{"compound": "In4 Te1", "space_group": "P-42_1c", "method": "DFT (PBEsol)", "volume per atom [A^3/atom]": 27.3}
{"compound": "Al2 Cr1 N3", "space_group": "Pmmn", "method": "MACE-MPA-0 (machine-learned potential)", "remark": "not the ground state", "G_VRH [GPa]": 109.4, "aggregate Young's modulus Y (VRH) [GPa]": 271.0}
{"compound": "K1 Na2 P1 S4", "space_group": "I-42m", "method": "DFT-LDA", "volume per atom [A^3/atom]": 23.1}
{"compound": "C1 O8 Si3", "space_group": "C2", "method": "MACE-MPA-0+D3(BJ) (machine-learned potential)", "bulk modulus K [GPa]": 37}
{"compound": "Al3 Pd5", "space_group": "Pbam", "system": "+3% biaxial strain in the (010) plane", "method": "MEAM (force field)", "remark": "doubtful: the cell's symmetry or starting geometry may have kept it from a lower structure", "volume per atom [A^3/atom]": 13.8}
{"compound": "C5 Ge3", "space_group": "Cm", "system": "at 1.5 GPa", "method": "rev-vdW-DF2", "unit-cell parameter a [Å]": 11.93, "length of lattice vector b [Å]": 3.109, "cell parameter along the c axis [Å]": 5.361, "D_calc [g/cc]": 4.660, "mean nearest-neighbor separation [Å]": 1.617, "min. C–1NN distance [Å]": 1.353}
{"compound": "Ga1 In3 Se2 Te2", "system": "free-standing 2D crystal, +2% uniaxial strain in its plane, at right angles to a shortest lattice vector", "method": "SCAN", "remark": "doubtful", "E_vac − E_CBM [eV]": 4.30}
{"compound": "Nb1 O5 Ta1", "space_group": "P2/m", "system": "-1.5% biaxial strain in the (100) plane, other dimensions held", "method": "DFT (PBEsol)", "mean nearest-neighbor separation [Å]": 1.856, "min. Ta–1NN distance [Å]": 1.818, "d_max from Ta to its first coordination shell [Å]": 2.053}
{"compound": "O5 Sn1 W1", "space_group": "Pmc2_1", "system": "+2% uniaxial strain along [001]", "method": "DFT (PBEsol)", "softest optical mode frequency at q = 0 (negative if unstable) [cm-1]": 37.01, "ε_∞ (isotropic average)": 3.817, "directionally averaged long-wavelength refractive index": 1.954}
{"compound": "calcite-type NiCO3", "system": "spins alternating (0001) planes", "method": "DFT (r2SCAN)", "volume per atom [A^3/atom]": 8.9, "expt.": "NiCO3 (R-3c): volume = 9.05 Å³/atom (diffraction)"}
{"compound": "Mn4N", "space_group": "P-43m", "method": "MACE-MPA-0 (machine-learned potential)", "volume per atom [A^3/atom]": 11.3, "expt.": "Mn4N (Pm-3m): volume = 11.57 Å³/atom (diffraction)"}
{"compound": "zinc-blende SnGe", "method": "DFT-LDA", "G_VRH [GPa]": 37.18, "aggregate Young's modulus Y (VRH) [GPa]": 91.26, "energy difference ΔE with respect to the wurtzite phase [meV per atom]": -16.33, "Poisson's ratio (Hill)": 0.227, "empirically estimated Vickers hardness [GPa]": 5.614, "polycrystalline longitudinal sound velocity [km/s]": 4.251}
{"compound": "C2 Hf1 O3 Zr4", "space_group": "R-3m", "method": "DFT (PBEsol)", "volume per atom [A^3/atom]": 12.2}
{"compound": "Al1 B1 In1 N3", "space_group": "P2_1", "method": "DFT (PBEsol)", "CBM effective mass [m_e]": 0.37}
{"compound": "Ti3Nb3Al2C4", "space_group": "P-3m1", "system": "+2% biaxial strain in the (0001) plane", "method": "DFT (PBEsol)", "perpendicular strain ε_⊥ along the (0001) normal [%]": -1.556}
{"compound": "Cd2 O8 S1 Se1", "space_group": "Amm2", "system": "-0.8% biaxial strain in the (001) plane", "method": "DFT (PBE)", "unit-cell parameter a [Å]": 7.297, "length of lattice vector b [Å]": 5.516, "cell parameter along the c axis [Å]": 8.599, "D_calc [g/cc]": 4.451, "mean nearest-neighbor separation [Å]": 1.697, "min. Se–1NN distance [Å]": 1.655}